PrAg3Sb2 [P-3m1] by PBEsol+SOC -> density of electronic states g(E) within roughly 0.2 eV on either side of the Fermi level 1.287 states/eV per atom, maximum local spin moment 1.965 μ_B, maximum absolute local orbital moment 2.002 μ_B
Ru2CoPt4Cu [P4/mmm], -0.5% biaxial strain in the (001) plane by r²SCAN-L -> net spin moment 0.6 μ_B/atom
C₁₄H₈S₂ [P2₁/c, monoclinic], pressure: 4 GPa by HSE06+D3 -> CBM effective mass 1.35 mₑ
KRhSe₂ [R3̄m, rhombohedral] by PET-OMAD-S (machine-learned potential) -> elastic stiffness c44 27.45 GPa, polycrystalline Poisson's ratio ν (Hill average) 0.294, polycrystalline longitudinal sound velocity 3.991 km s⁻¹, shear sound speed (polycrystalline) 2.157 km s⁻¹, Debye temperature from elastic constants 255.3 K
YAlGeO5 [Pbam], +3.38% shear strain between [100] and [001] by HSE06 -> calculated min. direct gap 5.903 eV
hcp Sc [P6₃/mmc, hexagonal] by r2SCAN -> density 2.997 g cm⁻³, ⟨dNN⟩ 3.228 angstrom, cell parameter a 3.330 angstrom, cell length c 5.186 angstrom, mean bond length between the Sc site and its 4 nearest neighbours 3.228 angstrom [lab value: density 3 g/cm³ (α, 300 K), a = 3.31 Å (hexagonal)]
SrVF6 [R-3m] by v2-sregTM -> net spin moment 0.1 μ_B/atom
SrCaAu2Si2 [P-3m1] by LDA (remark: doubtful: it includes the strain energy of another functional's geometry) -> ΔEf -0.7 eV per atom
Mg₂Y₂O₅ [P6₃/mmc, hexagonal] by MACE-MPA-0 (machine-learned potential) -> shear modulus (VRH average) 50.33 GPa, Hill Young's modulus EH 132.1 GPa, elastic stiffness c11 212.3 GPa, elastic stiffness c12 129.2 GPa, elastic stiffness c13 58.44 GPa, elastic stiffness c33 167.3 GPa
RaPdCl₆ [R3̄m, rhombohedral] by r2SCAN -> ΔEf -1.4 eV per atom
Sr₆AgIn [I4/mmm, tetragonal] by MACE-MPA-0 (machine-learned potential) -> B0 17 GPa
C₈H₄N₂S₂ [P2₁/c, monoclinic] by HSE06+D3 (remark: doubtful) -> CBM effective mass 3.72 mₑ
C₁₃H₁₁Br₂N₂Sb [Cm, monoclinic], biaxial ε∥ = +1.6%, (001) plane by r2SCAN -> largest Br–ligand distance in the first coordination shell 2.997 angstrom
C₁₀H₆Cl₂N₂S₂ [P1̄, triclinic] by HSE06+D3 -> cell parameter a 6.339 angstrom, length of lattice vector b 7.546 angstrom, cell length c 12.47 angstrom, density 1.678 g cm⁻³, ⟨dNN⟩ 1.298 angstrom, shortest N–neighbor distance in the first coordination shell 1.292 angstrom
Ca2NiPdO6 [R-3], R-3 order with 100% unlike pairs by r2SCAN -> volume per atom 12 Å³ per atom
MgPb3S4 [C2/m], +2% biaxial strain in the (001) plane by PET-OMat-S (machine-learned potential) -> volume per atom 25 Å³ per atom
Ti₂W₃Ni [C2, monoclinic], pressure: 8 GPa by HSE12s -> volume per atom 15 Å³ per atom
SrSiCl6 [Fm-3m], on the lattice of BaSiCl6 by r2SCAN (remark: doubtful) -> harmonic mean of the directional hole effective masses 2.671 mₑ
Lu₄SiGeS₂ [Cmmm, orthorhombic] by OFR2 -> density of electronic states g(E) within roughly 0.2 eV on either side of the Fermi level 0.172 states/eV per atom
Laves phase KBi₂ by MACE-MPA-0 (machine-learned potential) -> volume per atom 37 Å³ per atom
CsTlTaCl6 [P3m1], -1.5% biaxial strain in the (0001) plane by r²SCAN-L -> density of electronic states g(E) within roughly 0.2 eV on either side of the Fermi level 1.091 states/eV per atom, ΔE vs. the undeformed cell 2.708 meV per atom, mean in-plane normal stress in the tension-positive convention -0.809 GPa
Hf₂InTe₄ [P2/m, monoclinic] by r2SCAN -> density of electronic states g(E) within roughly 0.2 eV on either side of the Fermi level 0.390 states/eV per atom
Co₅Pd₃ [Pmm2, orthorhombic] by PET-OMat-S (machine-learned potential) -> shear modulus (VRH average) 69.85 GPa, Hill Young's modulus EH 181.9 GPa, polycrystalline Poisson's ratio ν (Hill average) 0.302, polycrystalline longitudinal sound velocity 4.959 km s⁻¹, shear sound speed (polycrystalline) 2.639 km s⁻¹, Debye temperature from elastic constants 376.2 K
Ca4SeTe3 [Cmmm] by PET-MAD-S 1.6 (machine-learned potential) -> B0 42 GPa
Sr3MgO4 [Pm-3m] by PBEsol+U -> volume per atom 15 Å³ per atom
Pb₂Cd₂SSe₃ [Cm, monoclinic], pressure: 4.5 GPa by HSE06 -> calculated min. direct gap 1.371 eV
Mn2PtPd [Pmmm] by AM05 (remark: not the ground state) -> density of electronic states g(E) within roughly 0.2 eV on either side of the Fermi level 0.467 states/eV per atom, Fermi-surface average of vF 5.283 10⁵ m/s, spin polarisation of the electronic states near the Fermi level -29.55 %, maximum local spin moment 3.813 μ_B [lab value: Mn2PtPd (alloy, P4/mmm): ordered moment 4.09 μB (for Mn, 296 K, neutron powder diffraction)]
C₆H₆N₂O₂ [Pna2₁, orthorhombic] by r²SCAN+D3(BJ) -> CBM effective mass 2.86 mₑ
W₃FeCo₄ [I4/mmm, tetragonal], at the lattice parameters of Cr₃FeCo₄ by r2SCAN -> density of electronic states g(E) within roughly 0.4 eV on either side of the Fermi level 0.808 states/eV per atom
HfNF [R3̄m, rhombohedral] by SevenNet-0 (machine-learned potential) -> shear modulus (VRH average) 61.13 GPa, Hill Young's modulus EH 165.4 GPa, elastic stiffness c11 284.3 GPa, elastic stiffness c12 151.6 GPa, elastic stiffness c13 145.2 GPa, elastic stiffness c33 238.8 GPa
PbTiO3 [R3c] by PBEsol -> volume per atom 12 Å³ per atom [lab value: PbTiO3 (P4mm): volume 12.67 Å³/atom (158 K, diffraction)]
AgHg₂InS₄ [Cm, monoclinic] by vdW-DF3-opt2 (remark: doubtful: it includes the strain energy of another functional's geometry) -> ΔEf -0.3 eV per atom